Simulation summary

La3FeO (Pm-3m) by DFT (r2SCAN) -> mean atomic volume 25.3 A^3/atom
Mg2Hg2S3Se (R3m), -3% biaxial strain in the (11-20) plane by hybrid DFT (HSE06) -> mean atomic volume 24.3 A^3/atom
Sr<sub>2</sub>FeAuO<sub>6</sub> (R-3) by MACE-MPA-0 (machine-learned potential) (remark: not the ground state) -> mean atomic volume 13.0 A^3/atom
ZrOHI (R-3m) by rVV10 -> mean atomic volume 16.4 A^3/atom
ordered Ge<sub>0.3</sub>Si<sub>0.7</sub> (Imm2), under uniaxial strain of +0.5% in the [010] direction by DFT-PBEsol -> mean atomic volume 20.8 A^3/atom
NaFeSe2 (I-4m2) by MACE-MPA-0 (machine-learned potential) (remark: not the ground state) -> mean atomic volume 22.6 A^3/atom
BaSiF<sub>6</sub> (Fm-3m) by AM05 -> mean atomic volume 19.7 A^3/atom [observed: BaSiF6 (R-3m): volume = 13.08 Å³/atom (diffraction)]
Ba<sub>2</sub>Ag<sub>2</sub>S<sub>2</sub>Se (C2/m), (001) biaxial strain, ε = +3% by AM05 -> mean atomic volume 29.5 A^3/atom